Computed values

When InGa₃Al₂N₃AsP₂ (space group P1, #1) is calculated with r2SCAN meta-GGA, the mean atomic volume is 16.4 Å3/atom.
We ran DFT (PBEsol) on Mn₂Ga (space group Fmmm, #69) and found that its mean atomic volume is 12.6 Å3/atom.
We ran r2SCAN meta-GGA on ordered Hg₀.₄Zn₀.₆Te (space group Cm, #8) and found that its mean atomic volume is 31.1 Å3/atom.
When ordered Hf₀.₂₅Ti₀.₇₅N (space group Pmmm, #47) is calculated with r2SCAN meta-GGA, the mean atomic volume is 10.1 Å3/atom.
We ran HSE06 hybrid DFT on CaV₂O₆ (space group C2/m, #12) and found that its mean atomic volume is 15.1 Å3/atom.
When LaB₂C₆ (space group P6/mmm, #191) is calculated with optPBE-vdW, the mean atomic volume is 12.3 Å3/atom.
When MgHf2Ni4Al (space group P-3m1) is calculated with MACE-MPA-0 (machine-learned potential), the mean atomic volume is 14.9 Å3/atom.
When Zn3HgS2Se2 (space group C2) is calculated with MACE-MPA-0 (machine-learned potential), the mean atomic volume is 23.5 Å3/atom.
When Ba2Zn3TlSn4 (space group P-4m2) is calculated with PET-OMat-S (machine-learned potential), the mean atomic volume is 28.3 Å3/atom.
When Ti₆Sn₂O (space group Fm3̄m, #225) is calculated with SevenNet-l3i5 (machine-learned potential), the mean atomic volume is 16.2 Å3/atom.
When WMoSSe₃ (space group P2₁/m, #11) is calculated with r²SCAN+D3(BJ), the mean atomic volume is 19.9 Å3/atom.
We ran DFT (PBEsol) on AuAl (space group P6₃/mcm, #193) and found that its mean atomic volume is 18.6 Å3/atom.
When Cd₃PbS₄ (space group Pm3̄m, #221) is calculated with rev-vdW-DF2, the mean atomic volume is 21.9 Å3/atom.
We ran SevenNet-0 (machine-learned potential) on HfZn₃AlGa₂ (space group C2/m, #12) and found that its mean atomic volume is 18.3 Å3/atom.
We ran r2SCAN meta-GGA on ScAgSe₂ (space group P3̄m1, #164) and found that its mean atomic volume is 21.8 Å3/atom.
We ran PET-OMat-S+D3(BJ) (machine-learned potential) on CuAgZnBr4 (space group P222) and found that its mean atomic volume is 26.9 Å3/atom.
When TaNbMoMn (space group F-43m) is calculated with SevenNet-0 (machine-learned potential), the mean atomic volume is 15.7 Å3/atom.
When La4Pd3Rh (space group Cm) is calculated with DFT (PBEsol), the mean atomic volume is 24.0 Å3/atom.
When Ba₃Zn₂Sn₂Pb₂ (space group Cm, #8) is calculated with r2SCAN meta-GGA, the mean atomic volume is 33.8 Å3/atom.
When CsSnFBr₂ (space group P2₁/m, #11) is calculated with r2SCAN meta-GGA, the mean atomic volume is 31.9 Å3/atom.
When La3Au3AsP2H3 (space group R3) is calculated with PET-OMat-S+D3(BJ) (machine-learned potential), the mean atomic volume is 17.5 Å3/atom.
We ran PET-OMAD-S (machine-learned potential) on Y₈Al (space group I4/mmm, #139) and found that its mean atomic volume is 28.9 Å3/atom.
When Sb₂Se₃ (space group C2/m, #12) is calculated with r²SCAN+D3(BJ), the mean atomic volume is 27.0 Å3/atom. As measured, Sb2Se3 (Pnma) has a volume of 27.09 Å³/atom (diffraction).
We ran rev-vdW-DF2 on PbSe (space group C2/m, #12) and found that its mean atomic volume is 33.1 Å3/atom. As measured, PbSe (Fm-3m) has a volume of 28.67 Å³/atom (298 K, diffraction).